Computed values

We ran HSE06@PBE on K2HfF6 [C2/c, no. 15] ((001) biaxial strain, ε = -1%) and found that its computed energy gap is 9.10 eV.
We ran r²SCAN on SnSi3O8 [C2] and found that its electron band mass is 0.77 mₑ.
We ran PBEsol on InAl2PAs2 [Imm2, no. 44] and found that its formation enthalpy is -0.37 eV/atom.
We ran MACE-MPA-0 (machine-learned potential) on InCu7O4 [C2/m, no. 12] and found that its volume is 14.4 Å³ per atom.
When SrPbRu2O6 [I-42m] (-1% biaxial strain in the (110) plane) is calculated with PBEsol, the density of electronic states g(E) within roughly 0.2 eV on either side of the Fermi level is 0.600 states/eV per atom, the spin polarisation of the electronic states near the Fermi level is -23.20 %, the largest on-site spin moment is 0.738 Bohr magnetons, the ΔE vs. the undeformed cell is 2.676 meV/atom and the avg. in-plane stress (+ = tension) is -3.241 GPa.
When Ba2SrSn3O9 [P4/mmm, no. 123] (cell parameters taken from Ba2SrTi3O9) is calculated with PBEsol, the computed direct gap Eg,dir is 3.162 eV.
We ran PBE on OsFeNi6 [C2/m, no. 12] ((001) biaxial strain, ε = +3%) and found that its density of electronic states g(E) within roughly 0.2 eV on either side of the Fermi level is 1.202 states/eV per atom, its spin polarisation of the electronic states near the Fermi level is -16.51 %, its largest on-site spin moment is 2.963 Bohr magnetons, its ΔE vs. the undeformed cell is 19.57 meV/atom and its avg. in-plane stress (+ = tension) is 8.604 GPa.
We ran r2SCAN+D3(BJ) on AuF [I4/mmm, no. 139] and found that its average Fermi velocity is 1.921 10⁵ m/s.
When wurtzite AlSb ((11-20) biaxial strain, ε = +1%) is calculated with AM05, the volume is 30.1 Å³ per atom. Experimentally, unstrained AlSb (F-43m) has a volume of 28.86 Å³/atom (diffraction).
When B2 AuCd ((001) biaxial strain, ε = +2.4%) is calculated with PBEsol (remark: doubtful: the k-mesh, or the interpolation on it, may be too coarse), the mass density is 13.98 g/cm^3, the average nearest-neighbor distance is 2.882 Å, the d_min(Cd–first shell) is 2.882 Å, the longest Cd bond length in the first coordination shell is 2.882 Å and the ε⊥ (normal to the (001) plane) is -4.244 %. Experiment gives unstrained AuCd (trigonal, P31m) a density of 14.02 g/cm³ (298 K, X-ray density, X-ray diffraction).
When GdGa2AlO6 [Cm, no. 8] is calculated with SevenNet-l3i5 (machine-learned potential), the formation enthalpy is -2.45 eV/atom.
We ran PBE on InSb5Al2N8 [I-4m2, no. 119] and found that its computed energy gap is 0.00 eV.
We ran rev-vdW-DF2 on fcc Ti and found that its volume is 17.0 Å³ per atom. In the lab, Ti (P63/mmc) shows a volume of 17.66 Å³/atom (diffraction).
When Mg10PdNi3 [P6_3/mmc, no. 194] is calculated with PBE, the volume is 18.1 Å³ per atom.
When InAlPSb [Pmm2] (+1% biaxial strain in the (001) plane) is calculated with PBE, the frequency of the lowest Γ-point optical mode (negative values denote imaginary frequencies) is 66.00 cm-1.
We ran EAM (force field) on CoAg2 [Fm-3m] and found that its C11 is 122.5 GPa, its C12 is 93.18 GPa and its C44 is -1.18 GPa.